* La3SnO (Pm-3m), (001) in-plane biaxial strain of +0.8%: PBEsol (remark: without LO-TO splitting) maximum zone-center phonon frequency (no LO-TO splitting) 365 cm⁻¹
* Ca4PAsBr2 (P2/m): PBEsol (remark: without LO-TO splitting) maximum zone-center phonon frequency (no LO-TO splitting) 272 cm⁻¹
* Ti2W (C2/m): SevenNet-l3i5 (machine-learned potential) (remark: without LO-TO splitting) maximum zone-center phonon frequency (no LO-TO splitting) 213 cm⁻¹
* CuAu-ordered copper indium disulfide (P-4m2): PBEsol (remark: without LO-TO splitting) maximum zone-center phonon frequency (no LO-TO splitting) 304 cm⁻¹ [measured: CuInS2 (I-42d): highest zone-centre phonon = 328 cm⁻¹ (infrared spectroscopy)]
* HfTi2Mg (P4/mmm): PBEsol (remark: without LO-TO splitting) maximum zone-center phonon frequency (no LO-TO splitting) 300 cm⁻¹
* RbLaSe2 (P-3m1): r2SCAN (remark: without LO-TO splitting) maximum zone-center phonon frequency (no LO-TO splitting) 168 cm⁻¹
* In2BiSe (R-3m), constrained to the In2BiTe lattice: PBEsol (remark: without LO-TO splitting) maximum zone-center phonon frequency (no LO-TO splitting) 101 cm⁻¹
* In2Al2N3As (Pm): PBEsol (remark: without LO-TO splitting) maximum zone-center phonon frequency (no LO-TO splitting) 624 cm⁻¹
* MnCo (Pmma), +0.5% biaxial strain in the (001) plane: PBEsol (remark: without LO-TO splitting) maximum zone-center phonon frequency (no LO-TO splitting) 313 cm⁻¹
* Y2Cu2In (Immm): PET-OMat-S (machine-learned potential) (remark: without LO-TO splitting) maximum zone-center phonon frequency (no LO-TO splitting) 200 cm⁻¹
* ZnTl2SnAs4 (I-42m), constrained to the ZnTl2SnP4 lattice: r2SCAN (remark: without LO-TO splitting) maximum zone-center phonon frequency (no LO-TO splitting) 263 cm⁻¹
* K3VO4 (tripotassium orthovanadate) (I-42m), (001) in-plane biaxial strain of +2%: PBEsol (remark: without LO-TO splitting) maximum zone-center phonon frequency (no LO-TO splitting) 812 cm⁻¹
* sellaite (magnesium difluoride), starting from the rutile prototype: r2SCAN (remark: without LO-TO splitting) maximum zone-center phonon frequency (no LO-TO splitting) 526 cm⁻¹ [measured: highest zone-centre phonon = 511.2 cm⁻¹ (rutile, single crystal, 300 K, Raman spectroscopy)]
* InAlPSb (P2221): MACE-MPA-0 (machine-learned potential) (remark: without LO-TO splitting) maximum zone-center phonon frequency (no LO-TO splitting) 357 cm⁻¹
* VIr2Zn (P4/mmm), at 8 GPa: PET-MAD-S 1.6 (machine-learned potential) (remark: without LO-TO splitting) maximum zone-center phonon frequency (no LO-TO splitting) 318 cm⁻¹
* Co3Si (P63/mmc): GFN1-xTB (tight binding) (remark: without LO-TO splitting) maximum zone-center phonon frequency (no LO-TO splitting) 403 cm⁻¹